DFT results

HSE06 run on N₂NbZr (P4/mmm, tetragonal), applied [110]–[001] shear of +2.25% (remark: without LO-TO splitting) finished: maximum zone-center phonon frequency (no LO-TO splitting) = 537 cm-1
SG4 run on stannite-type Cu₂GeTe₄Zn (remark: without LO-TO splitting) finished: maximum zone-center phonon frequency (no LO-TO splitting) = 224 cm-1
PET-OMat-S+D3(BJ) (machine-learned potential) run on BrCl₃Sn (Pmn2₁, orthorhombic), pressure: 4.5 GPa (remark: without LO-TO splitting) finished: maximum zone-center phonon frequency (no LO-TO splitting) = 386 cm-1
r2SCAN run on NbRuAs (F-43m) (remark: without LO-TO splitting) finished: maximum zone-center phonon frequency (no LO-TO splitting) = 243 cm-1
PET-OMat-S (machine-learned potential) run on CaLaMg₄ (Immm, orthorhombic) (remark: without LO-TO splitting) finished: maximum zone-center phonon frequency (no LO-TO splitting) = 222 cm-1
PET-OMat-S (machine-learned potential) run on Cu₃InSb₂ (I4/mmm, tetragonal) (remark: without LO-TO splitting) finished: maximum zone-center phonon frequency (no LO-TO splitting) = 188 cm-1
PBEsol run on SrMnGe (P4/nmm), +2% uniaxial strain along [001] (remark: without LO-TO splitting) finished: maximum zone-center phonon frequency (no LO-TO splitting) = 281 cm-1
PBEsol run on ordered In₀.₂₅Ga₀.₇₅P₀.₇₅Sb₀.₂₅ (Pm, monoclinic) (remark: without LO-TO splitting) finished: maximum zone-center phonon frequency (no LO-TO splitting) = 343 cm-1
HSE06 run on CuSn₂ (Fm-3m, cubic) (remark: without LO-TO splitting) finished: maximum zone-center phonon frequency (no LO-TO splitting) = 126 cm-1
PBEsol run on RhW (Pmma, orthorhombic) (remark: without LO-TO splitting) finished: maximum zone-center phonon frequency (no LO-TO splitting) = 224 cm-1
PBEsol run on B7N4P3 (I-4m2) (remark: without LO-TO splitting) finished: maximum zone-center phonon frequency (no LO-TO splitting) = 1057 cm-1
PET-OMat-S (machine-learned potential) run on MgRh₅ (R32, rhombohedral), (0001) biaxial strain, ε∥ = +2.4%, ε⊥ = 0 (remark: without LO-TO splitting) finished: maximum zone-center phonon frequency (no LO-TO splitting) = 301 cm-1
r2SCAN run on K2VI3F (Immm) (remark: without LO-TO splitting) finished: maximum zone-center phonon frequency (no LO-TO splitting) = 334 cm-1
PET-MAD-S 1.6 (machine-learned potential) run on ordered TiIn₀.₂Al₀.₈ (P4/mmm, tetragonal) (remark: without LO-TO splitting) finished: maximum zone-center phonon frequency (no LO-TO splitting) = 328 cm-1
PBEsol run on ClCs₂F (R-3m, rhombohedral) (remark: without LO-TO splitting) finished: maximum zone-center phonon frequency (no LO-TO splitting) = 175 cm-1
r2SCAN run on molybdenum monophosphide (P-6m2, hexagonal) (remark: without LO-TO splitting) finished: maximum zone-center phonon frequency (no LO-TO splitting) = 409 cm-1 [lab value: highest zone-centre phonon = 409 cm⁻¹ (single crystal, Raman at room temperature)]
LDA run on ordered GaTe₀.₅Se₀.₅ (P-6m2, hexagonal), +2.4% [11-20] uniaxial strain (remark: without LO-TO splitting) finished: maximum zone-center phonon frequency (no LO-TO splitting) = 295 cm-1
HSE06 run on ordered AgZnAl₀.₅Ga₀.₅Te₃ (P1, triclinic), pressure: 3 GPa (remark: without LO-TO splitting) finished: maximum zone-center phonon frequency (no LO-TO splitting) = 350 cm-1
r²SCAN+D3(BJ) run on HfPt2Se5Te (P3m1), -0.8% biaxial strain in the (0001) plane (remark: without LO-TO splitting) finished: maximum zone-center phonon frequency (no LO-TO splitting) = 232 cm-1
r2SCAN run on CuMgRbSe₂ (P2/c, monoclinic), at the lattice parameters of KMgCuSe₂ (remark: without LO-TO splitting) finished: maximum zone-center phonon frequency (no LO-TO splitting) = 337 cm-1
r2SCAN run on YPb2SbO6 (C2/m), +3% shear strain between [001] and [010] (remark: without LO-TO splitting) finished: maximum zone-center phonon frequency (no LO-TO splitting) = 739 cm-1
HSE06 run on CaLa2Ga3 (P4/mmm), -1.2% uniaxial strain along [001] (remark: without LO-TO splitting) finished: maximum zone-center phonon frequency (no LO-TO splitting) = 182 cm-1
r2SCAN run on Cu₂LaPt (R3m, rhombohedral), at the lattice parameters of LaNiCu₂ (remark: without LO-TO splitting) finished: maximum zone-center phonon frequency (no LO-TO splitting) = 255 cm-1
PBEsol run on CsRhSe₂ (R-3m, rhombohedral) (remark: without LO-TO splitting) finished: maximum zone-center phonon frequency (no LO-TO splitting) = 233 cm-1